DFT results

## TaW2MoSe8 in Pmm2, neutral W-on-Se antisite (site 1 of 4), 24-atom cell, from the pure elements
rev-vdW-DF2 results
E_form: 4.3 eV

## MnZn2Te3 in Cm, #8, substitutional I on the Te site (next to 2 Mn and 2 Zn), substituted fraction x = 1/18
r²SCAN results
theoretical largest spacing between adjacent energy levels near the Fermi level: 1.815 eV
theoretical E_gap (HOMO-LUMO): 0.000 eV

## Ti3GaAl2 in P2/m, #10
DFT-LDA results
density of states within about 0.2 eV of the Fermi energy: 0.882 states/eV per atom

## (100) ThMn2Ge2 surface in I4/mmm, #139, 8.0 Å thick layer
r²SCAN results
remark: doubtful
E_vac − E_F: 4.1 eV

## Sn2S3Te in R-3m
GGA-PBEsol results
maximum zone-centre vibrational frequency of the computational cell: 290.9 cm-1

## Sn2SeSO8, sheet
GGA-PBEsol results
remark: doubtful
ionisation energy: 7.9 eV

## (110) zinc blende Si0.5Ge0.5 surface, hydrogen-terminated film, 21.8 Å thick
HSE06@PBE results
ionisation energy: 4.7 eV

## TaN, slab model of the (11-20) surface, ~10 Å thick, outermost Ta replaced by Nb
GGA-PBE results
E_vac − E_F: 4.0 eV

## α-V2O5, freestanding sheet, 1 layer thick
HSEsol results
ionisation energy: 9.9 eV

## InGa4PAs4 in Cm, #8, substitutional Zn on the Ga site (site 2 of 4), Zn doping level: 12.5%
GGA-PBE results
a-axis length: 13.54 Å
cell length b: 4.049 Å
unit-cell edge length c: 10.04 Å
avg. dopant–NN distance (4 neighbors): 2.444 Å
volume change per atom: -0.524 %

## ilmenite NaSbO3
r²SCAN results
mean atomic volume: 13 Å3/atom
expt.: volume = 12.92 Å³/atom (diffraction)

## ordered Sn0.5Ge0.25Si0.25 in R3m, #160, substitutional In on the Ge site, In doping level: 25%
DFT-LDA results
a-axis length: 4.224 Å
unit-cell edge length c: 21.34 Å
avg. dopant–NN distance (4 neighbors): 2.608 Å
volume change per atom: 1.602 %

## BiSbSe3 in R3m, #160
PET-OMat-S+D3(BJ) (machine-learned potential) results
mean atomic volume: 27 Å3/atom

## NbHfSe2Te2 in P2/m, #10
GGA-PBE results
density of states within about 0.2 eV of the Fermi energy: 0.550 states/eV per atom

## CoPdGe2 in P21, #4
SevenNet-l3i5 (machine-learned potential) results
compression modulus: 112 GPa

## NaNCO in R3m, (11-20) surface, 3.5 Å film
GGA-PBE results
remark: doubtful: it includes the strain energy of another functional's geometry
surface energy: 0.2 J/m²